Simulation summary

Compound, Space group, Case, Functional, Result, experiment
Cd₂Mg₂KSb₃, R-3m, -, hybrid DFT (HSE06), theoretical lowest direct bandgap 0.818 eV; hole effective mass m_h* harmonically averaged over directions 0.141 mₑ, -
Na₂KBN₂, I4/mmm, -, hybrid DFT (HSE06), theoretical lowest direct bandgap 3.457 eV, -
Cs2YLuS4, P-3m1, on the lattice of Cs2LaLuS4, HSE12, theoretical lowest direct bandgap 4.212 eV, -
HgCd₄Te₅, R3m, under +4.5% shear between [11-20] and [0001], hybrid DFT (HSE06), theoretical lowest direct bandgap 0.923 eV; ΔE vs. the undeformed cell 2.913 meV per atom; shear stress τ 0.587 GPa, "unstrained HgCd4Te5 (alloy, F-43m): band gap = 1.05 eV (300 K, optical transmission)"
Ti4S7Te, R3m, -, hybrid DFT (HSE06), theoretical lowest direct bandgap 0.436 eV; Voigt–Reuss–Hill shear modulus 30.41 GPa; Young's modulus (Voigt–Reuss–Hill average) 75.42 GPa; second-order elastic constant C11 85.40 GPa; second-order elastic constant C12 27.33 GPa; second-order elastic constant C13 26.62 GPa, -
Zn₂BeSe₃, Imm2, -, optPBE-vdW, theoretical lowest direct bandgap 1.797 eV, -
bismuth indate, Pna2₁, +2.4% biaxial (001) strain at constant perpendicular cell length, hybrid DFT (HSE06), theoretical lowest direct bandgap 4.134 eV, -
RbCs₃Te₂, P-4m2, -, WC, theoretical lowest direct bandgap 1.812 eV, -
Sc2GeSe4, Fd-3m, -, DSH, theoretical lowest direct bandgap 1.399 eV, -
Pt₂S₃Se, Pm, fixed Sn₂S₃Se cell, vdW-DF-cx, theoretical lowest direct bandgap 0.921 eV, -
CdMgRb₂F₆, Fm-3m, +2.25% biaxial (001) strain at constant perpendicular cell length, DFT (r2SCAN), theoretical lowest direct bandgap 5.821 eV, -
rhombohedral BiFeO3, R3c, +1% biaxial strain in the (10-10) plane, AM05, theoretical lowest direct bandgap 0.887 eV, -